Relaxed structures from a DFT study of Ca on C's site in C (Fd-3m); neutral

They can include metastable forms, forms that only their symmetry keeps from distorting, and reference structures, such as a clean host or a free molecule. Many lattices were held, and may come from another functional.

A supercell with the defect (63 C and 1 Ca atoms), relaxed in r2SCAN:
64
Lattice="0 0 7.1222 0 -7.1222 0 7.1222 0 0" pbc="T T T"
Ca 0.003 -6.678 0.446
C 3.999 -6.677 0.445
C 2.244 -4.888 0.431
C 0.456 -3.116 0.445
C 3.997 -3.116 0.445
C 5.757 -1.396 0.396
C 5.757 -4.837 0.494
C 2.244 -1.345 0.459
C 3.113 -5.785 1.337
C 1.346 -3.996 1.337
C 4.861 -3.967 1.349
C 3.134 -2.235 1.322
C 6.69 -2.225 1.323
C 4.898 -0.429 1.319
C 1.484 -0.56 1.45
C 6.463 -5.466 1.656
C 2.244 -6.692 2.234
C 3.989 -4.887 2.235
C 2.232 -3.11 2.225
C 5.786 -3.092 2.232
C 0.482 -1.342 2.231
C 4.016 -1.328 2.218
C 5.757 -6.629 2.286
C 0.46 -4.831 2.291
C 1.346 -5.785 3.126
C 3.111 -4.003 3.12
C 1.333 -2.236 3.125
C 4.898 -2.217 3.107
C 3.134 -0.432 3.125
C 6.69 -0.434 3.114
C 4.861 -5.774 3.155
C 6.686 -3.961 3.161
C 0.456 -6.677 4.006
C 3.997 -6.677 4.006
C 2.232 -4.898 4.012
C 5.786 -4.89 4.03
C 0.459 -3.116 4.006
C 4.007 -3.116 4.006
C 2.232 -1.335 4
C 5.786 -1.343 3.982
C 3.134 -5.8 4.888
C 6.69 -5.799 4.898
C 1.333 -3.997 4.887
C 4.898 -4.016 4.906
C 6.686 -2.271 4.851
C 3.111 -2.23 4.893
C 4.861 -0.459 4.857
C 1.346 -0.447 4.886
C 5.757 -6.726 5.727
C 0.46 -1.402 5.721
C 2.244 -6.663 5.778
C 0.482 -4.891 5.781
C 4.016 -4.904 5.794
C 2.232 -3.122 5.788
C 5.786 -3.14 5.78
C 3.989 -1.345 5.777
C 6.463 -0.767 6.356
C 1.484 -5.673 6.562
C 4.898 -5.803 6.693
C 3.134 -3.998 6.69
C 6.69 -4.008 6.689
C 4.861 -2.265 6.663
C 1.346 -2.236 6.675
C 3.113 -0.448 6.675

A supercell with the defect (215 C and 1 Ca atoms), relaxed in r2SCAN:
216
Lattice="0 0 10.6834 0 -10.6834 0 10.6834 0 0" pbc="T T T"
C 4.006 -10.237 0.446
C 7.556 -10.239 0.444
Ca 10.672 -10.247 0.436
C 5.785 -8.455 0.447
C 2.251 -8.44 0.432
C 4.022 -6.662 0.445
C 2.231 -4.896 0.445
C 5.785 -4.896 0.445
C 9.347 -4.897 0.445
C 0.45 -3.124 0.437
C 4.02 -3.129 0.446
C 7.546 -3.138 0.44
C 9.309 -1.408 0.392
C 5.784 -1.337 0.443
C 9.315 -8.388 0.498
C 0.452 -6.668 0.454
C 7.548 -6.656 0.45
C 2.247 -1.348 0.462
C 3.12 -9.345 1.338
C 6.669 -9.342 1.341
C 4.898 -7.561 1.339
C 1.345 -7.549 1.343
C 3.124 -5.78 1.338
C 6.667 -5.775 1.339
C 10.238 -5.776 1.343
C 1.34 -4.008 1.335
C 4.903 -4.009 1.334
C 8.454 -4.007 1.334
C 3.139 -2.248 1.326
C 6.676 -2.226 1.331
C 10.248 -2.234 1.32
C 4.897 -0.444 1.336
C 8.453 -0.431 1.32
C 8.413 -7.517 1.358
C 1.481 -0.556 1.456
C 10.033 -9.025 1.658
C 2.251 -10.252 2.244
C 5.785 -10.236 2.228
C 4.008 -8.456 2.227
C 7.543 -8.441 2.242
C 2.233 -6.667 2.23
C 5.782 -6.67 2.231
C 9.34 -6.643 2.249
C 0.448 -4.89 2.229
C 4.01 -4.892 2.228
C 7.563 -4.889 2.229
C 2.232 -3.12 2.226
C 5.789 -3.113 2.226
C 9.351 -3.112 2.22
C 0.481 -1.345 2.238
C 4.013 -1.336 2.227
C 7.574 -1.331 2.222
C 9.315 -10.185 2.295
C 0.46 -8.379 2.304
C 1.345 -9.341 3.134
C 4.898 -9.344 3.122
C 3.12 -7.564 3.119
C 6.665 -7.556 3.127
C 1.34 -5.775 3.124
C 4.895 -5.782 3.119
C 8.451 -5.769 3.127
C 3.12 -4.005 3.117
C 6.677 -4 3.116
C 10.241 -4.002 3.118
C 1.333 -2.244 3.135
C 4.9 -2.224 3.115
C 8.464 -2.219 3.11
C 3.142 -0.434 3.141
C 6.676 -0.44 3.116
C 10.25 -0.429 3.125
C 8.413 -9.325 3.167
C 10.24 -7.501 3.182
C 0.452 -10.229 4.015
C 4.022 -10.239 4.021
C 7.548 -10.233 4.027
C 2.233 -8.453 4.016
C 5.782 -8.453 4.013
C 9.34 -8.434 4.04
C 4.008 -6.674 4.009
C 7.563 -6.669 4.014
C 0.449 -6.643 4.04
C 2.231 -4.892 4.009
C 5.787 -4.893 4.007
C 9.347 -4.887 4.011
C 0.451 -3.125 4.015
C 4.009 -3.114 4.005
C 7.569 -3.112 4.002
C 2.232 -1.335 4.011
C 5.789 -1.335 4.004
C 9.351 -1.329 4.003
C 3.124 -9.345 4.903
C 6.667 -9.344 4.908
C 10.238 -9.341 4.907
C 1.34 -7.559 4.908
C 4.895 -7.564 4.901
C 8.451 -7.556 4.914
C 3.118 -5.785 4.898
C 6.674 -5.783 4.9
C 10.24 -5.771 4.912
C 1.337 -4.009 4.901
C 4.896 -4.005 4.896
C 8.457 -4.003 4.894
C 3.119 -2.226 4.896
C 6.676 -2.225 4.891
C 10.241 -2.227 4.893
C 1.341 -0.444 4.899
C 4.904 -0.443 4.9
C 8.455 -0.443 4.897
C 2.231 -10.238 5.787
C 5.785 -10.238 5.787
C 9.347 -10.238 5.787
C 0.448 -8.454 5.793
C 4.01 -8.455 5.791
C 7.563 -8.454 5.795
C 2.231 -6.674 5.791
C 5.787 -6.676 5.791
C 9.347 -6.672 5.796
C 0.448 -4.896 5.787
C 4.008 -4.896 5.787
C 7.566 -4.896 5.787
C 2.231 -3.118 5.783
C 5.786 -3.117 5.783
C 9.347 -3.121 5.777
C 0.448 -1.338 5.781
C 4.009 -1.337 5.784
C 7.563 -1.339 5.778
C 1.34 -9.348 6.676
C 4.903 -9.349 6.675
C 8.454 -9.349 6.676
C 3.12 -7.566 6.679
C 6.677 -7.567 6.683
C 10.241 -7.565 6.681
C 1.337 -5.782 6.674
C 4.896 -5.787 6.679
C 8.457 -5.79 6.68
C 3.118 -4.007 6.676
C 6.674 -4.01 6.673
C 10.24 -4.021 6.662
C 1.34 -2.233 6.667
C 4.894 -2.228 6.673
C 8.45 -2.237 6.658
C 10.238 -0.452 6.666
C 3.123 -0.446 6.672
C 6.666 -0.448 6.665
C 7.546 -10.243 7.545
C 0.449 -3.15 7.534
C 9.338 -1.359 7.531
C 0.45 -10.246 7.559
C 4.02 -10.237 7.555
C 2.232 -8.457 7.563
C 5.789 -8.457 7.57
C 9.351 -8.463 7.571
C 0.451 -6.668 7.558
C 4.009 -6.678 7.569
C 7.569 -6.681 7.571
C 2.231 -4.9 7.565
C 5.786 -4.9 7.566
C 9.347 -4.906 7.562
C 4.007 -3.118 7.565
C 7.562 -3.124 7.559
C 2.232 -1.339 7.559
C 5.78 -1.34 7.56
C 3.139 -9.357 8.435
C 10.248 -9.363 8.449
C 1.333 -7.548 8.439
C 8.45 -4.025 8.446
C 10.238 -2.293 8.39
C 6.662 -2.237 8.446
C 1.342 -0.45 8.442
C 8.409 -0.468 8.403
C 6.676 -9.352 8.457
C 4.9 -7.568 8.459
C 8.464 -7.573 8.464
C 3.119 -5.787 8.457
C 6.676 -5.792 8.458
C 10.241 -5.79 8.456
C 1.34 -4.016 8.45
C 4.894 -4.01 8.455
C 3.119 -2.227 8.456
C 4.897 -0.447 8.453
C 9.309 -10.291 9.276
C 2.247 -10.221 9.335
C 5.784 -10.24 9.346
C 4.013 -8.456 9.347
C 0.481 -8.446 9.338
C 2.232 -6.672 9.348
C 5.789 -6.679 9.348
C 0.448 -4.902 9.345
C 4.009 -4.899 9.346
C 7.563 -4.905 9.344
C 9.338 -3.152 9.324
C 2.232 -3.124 9.344
C 5.78 -3.123 9.343
C 0.454 -1.414 9.269
C 7.54 -1.353 9.33
C 4.006 -1.335 9.348
C 7.574 -8.462 9.352
C 9.351 -6.68 9.354
C 10.012 -0.778 9.905
C 1.481 -9.227 10.128
C 4.897 -9.347 10.239
C 6.676 -7.567 10.243
C 3.142 -7.542 10.249
C 1.341 -5.784 10.239
C 4.904 -5.783 10.24
C 8.455 -5.786 10.24
C 3.123 -4.011 10.237
C 6.666 -4.018 10.235
C 10.238 -4.017 10.232
C 8.409 -2.28 10.215
C 1.342 -2.241 10.233
C 4.897 -2.23 10.236
C 6.668 -0.45 10.233
C 3.118 -0.444 10.239
C 8.453 -9.363 10.252
C 10.25 -7.558 10.254

A supercell with the defect (63 C and 1 Ca atoms), relaxed in HSE06 with r2SCAN's correction to the forces for the k-mesh:
64
Lattice="0 0 7.0868 0 -7.0868 0 7.0868 0 0" pbc="T T T"
C 3.977 -6.645 0.442
Ca 7.058 -6.645 0.442
C 2.233 -4.864 0.429
C 0.455 -3.101 0.442
C 3.977 -3.101 0.442
C 5.727 -1.392 0.396
C 5.727 -4.811 0.488
C 2.233 -1.339 0.455
C 3.095 -5.755 1.332
C 1.339 -3.975 1.331
C 4.835 -3.946 1.344
C 3.116 -2.221 1.316
C 6.654 -2.213 1.319
C 4.872 -0.426 1.314
C 1.466 -0.549 1.437
C 6.434 -5.439 1.648
C 2.233 -6.658 2.223
C 3.97 -4.863 2.223
C 2.222 -3.094 2.213
C 5.758 -3.079 2.22
C 0.477 -1.336 2.22
C 3.995 -1.323 2.207
C 5.727 -6.598 2.276
C 0.464 -4.806 2.28
C 1.339 -5.756 3.112
C 4.835 -5.743 3.141
C 3.094 -3.981 3.106
C 6.651 -3.941 3.145
C 1.325 -2.223 3.11
C 4.872 -2.205 3.093
C 3.116 -0.429 3.109
C 6.654 -0.431 3.101
C 0.455 -6.645 3.985
C 3.977 -6.645 3.985
C 2.222 -4.874 3.993
C 5.758 -4.866 4.008
C 0.457 -3.101 3.985
C 3.988 -3.101 3.985
C 2.222 -1.329 3.978
C 5.758 -1.336 3.963
C 6.651 -2.258 4.829
C 4.835 -0.456 4.834
C 3.116 -5.77 4.865
C 6.654 -5.768 4.874
C 1.325 -3.976 4.864
C 4.872 -3.994 4.881
C 3.094 -2.218 4.869
C 1.339 -0.444 4.863
C 5.727 -6.691 5.695
C 2.233 -6.632 5.748
C 0.464 -1.396 5.691
C 3.97 -1.339 5.748
C 0.477 -4.867 5.751
C 3.995 -4.88 5.764
C 2.222 -3.108 5.758
C 5.758 -3.124 5.751
C 6.434 -0.76 6.327
C 1.466 -5.65 6.537
C 4.835 -2.253 6.631
C 1.339 -2.224 6.643
C 3.095 -0.445 6.642
C 4.872 -5.773 6.66
C 3.116 -3.978 6.658
C 6.654 -3.986 6.655

A supercell with the defect (63 C and 1 Ca atoms), relaxed in PBEsol with r2SCAN's correction to the forces for the k-mesh:
64
Lattice="0 0 7.1099 0 -7.1099 0 7.1099 0 0" pbc="T T T"
C 3.992 -6.662 0.442
C 2.229 -4.883 0.429
C 0.454 -3.108 0.439
C 3.989 -3.117 0.441
C 5.735 -1.392 0.389
Ca 0.036 -6.759 0.507
C 5.766 -4.845 0.475
C 2.244 -1.337 0.452
C 3.108 -5.768 1.336
C 1.341 -3.986 1.335
C 4.861 -3.965 1.346
C 3.129 -2.232 1.323
C 6.675 -2.213 1.315
C 4.884 -0.426 1.317
C 1.531 -0.574 1.493
C 6.447 -5.455 1.648
C 2.256 -6.666 2.244
C 3.986 -4.877 2.229
C 2.228 -3.105 2.219
C 5.78 -3.085 2.224
C 0.48 -1.336 2.232
C 4.01 -1.325 2.215
C 5.738 -6.615 2.281
C 0.459 -4.819 2.283
C 1.341 -5.767 3.123
C 3.104 -3.991 3.114
C 1.331 -2.23 3.122
C 4.888 -2.21 3.101
C 3.134 -0.429 3.129
C 6.673 -0.425 3.11
C 4.847 -5.762 3.152
C 6.673 -3.949 3.152
C 0.453 -6.66 3.998
C 3.989 -6.661 4.005
C 2.228 -4.884 4.006
C 5.774 -4.878 4.017
C 0.457 -3.107 3.998
C 4 -3.108 3.997
C 2.228 -1.33 3.994
C 5.775 -1.337 3.974
C 6.669 -2.261 4.843
C 3.123 -5.785 4.885
C 6.672 -5.778 4.887
C 1.328 -3.984 4.881
C 4.885 -4.004 4.895
C 3.102 -2.222 4.885
C 4.851 -0.453 4.851
C 1.339 -0.441 4.878
C 5.747 -6.697 5.718
C 0.455 -1.39 5.708
C 2.234 -6.649 5.765
C 0.474 -4.88 5.767
C 4.006 -4.893 5.783
C 2.226 -3.113 5.777
C 5.774 -3.132 5.767
C 3.981 -1.341 5.765
C 6.424 -0.754 6.325
C 1.448 -5.677 6.559
C 4.894 -5.79 6.678
C 3.119 -3.993 6.679
C 6.676 -3.998 6.669
C 4.846 -2.262 6.65
C 1.337 -2.223 6.663
C 3.106 -0.44 6.66

A supercell with the defect (63 C and 1 Ca atoms), relaxed in PBEsol with r2SCAN's correction to the forces for the k-mesh:
64
Lattice="0 0 7.1099 0 -7.1099 0 7.1099 0 0" pbc="T T T"
Ca 0.011 -6.666 0.444
C 3.991 -6.666 0.444
C 2.24 -4.879 0.432
C 0.455 -3.111 0.444
C 3.99 -3.111 0.444
C 5.747 -1.391 0.4
C 5.747 -4.832 0.487
C 2.24 -1.344 0.455
C 3.106 -5.773 1.337
C 1.341 -3.988 1.336
C 4.851 -3.96 1.348
C 3.126 -2.23 1.321
C 6.675 -2.219 1.323
C 4.888 -0.428 1.318
C 1.483 -0.561 1.452
C 6.442 -5.452 1.658
C 2.24 -6.677 2.231
C 3.983 -4.879 2.231
C 2.228 -3.105 2.22
C 5.776 -3.088 2.228
C 0.478 -1.34 2.228
C 4.008 -1.327 2.214
C 5.747 -6.622 2.278
C 0.462 -4.823 2.287
C 1.341 -5.773 3.122
C 3.103 -3.994 3.116
C 1.329 -2.231 3.121
C 4.887 -2.212 3.103
C 3.126 -0.431 3.12
C 6.675 -0.432 3.109
C 4.851 -5.762 3.15
C 6.672 -3.954 3.156
C 0.455 -6.666 3.998
C 3.99 -6.666 3.998
C 2.228 -4.89 4.005
C 5.776 -4.882 4.022
C 0.459 -3.111 3.998
C 4 -3.111 3.998
C 2.228 -1.333 3.992
C 5.776 -1.341 3.975
C 6.672 -2.266 4.844
C 3.126 -5.788 4.88
C 6.675 -5.787 4.891
C 1.329 -3.989 4.879
C 4.887 -4.007 4.898
C 3.103 -2.225 4.885
C 4.851 -0.458 4.85
C 1.341 -0.446 4.879
C 5.747 -6.71 5.719
C 0.462 -1.4 5.71
C 2.24 -6.655 5.766
C 0.478 -4.882 5.769
C 4.008 -4.896 5.783
C 2.228 -3.118 5.777
C 5.776 -3.135 5.769
C 3.983 -1.344 5.766
C 6.442 -0.768 6.342
C 1.483 -5.658 6.549
C 4.888 -5.792 6.682
C 3.126 -3.99 6.679
C 6.675 -4 6.677
C 4.851 -2.26 6.652
C 1.341 -2.231 6.664
C 3.106 -0.446 6.663
